DFT results

| formula | space group | system | method | V/N [Å³ per atom] | observed |
|---|---|---|---|---|---|
| stannite Cu₂ZnSnSe₄ | - | -1.6% biaxial strain parallel to (001) | DFT (PBEsol) | 22.5 | unstrained Cu2ZnSnSe4 (I-42m): volume 22.93 Å³/atom (diffraction) |
| CuAu-ordered AlGaAs₂ | P4̄m2, no. 115 | +1.5% biaxial strain parallel to (110) | DFT (PBE) | 24.0 | - |
| Ag₂InSn | Cmmm, no. 65 | - | PW91 | 21.9 | - |
| Mg₂CdZnO₄ | P4/mmm, no. 123 | 6 GPa | PET-MAD-S 1.6 (machine-learned potential) | 10.3 | - |
| B2 LiMg | - | - | MACE-MPA-0 (machine-learned potential) | 20.3 | - |
| K₃VB₂O₆ | Pnnm, no. 58 | - | PBE+U | 13.3 | - |
| CuGe2N3 | Cmc21 | -1.6% biaxial strain in the (001) plane | PET-MAD-S 1.6 (machine-learned potential) | 10.9 | - |
| ScInAl₂As₄ | P3m1, no. 156 | -0.75% biaxial strain parallel to (0001) | DFT (LDA) | 24.6 | - |
| Te₂As₂S | C2/m, no. 12 | +1.2% biaxial strain parallel to (100) | PBE+D3(BJ) | 25.1 | - |
| Sr₂TiZrO₆ | P4/mmm, no. 123 | - | PW91 | 13.5 | - |
| AgScNb₂O₇ | I4̄m2, no. 119 | 2.5 GPa | rVV10 | 14.1 | - |
| Ba3Hf2TiO9 | P4/mmm | - | DFT (r2SCAN) | 13.9 | - |